Simulation summary

At the PBEsol level, Ti3Ni4 (space group R-3) (at 12 GPa) shows a cell volume per atom of 11.9 A^3/atom. Measurements on Ti3Ni4 (R-3) at ambient pressure find a volume of 13.03 Å³/atom (293 K, diffraction).

At the PBEsol level, Co3PdNi4 (space group C2/m) (at 5 GPa) shows a near-Fermi-level density of states (DOS, window half-width ≈ 0.2 eV) of 1.104 states/eV per atom, a spin polarization P close to the Fermi level of -71.46 % and a maximum site-projected spin moment of 1.703 Bohr magnetons.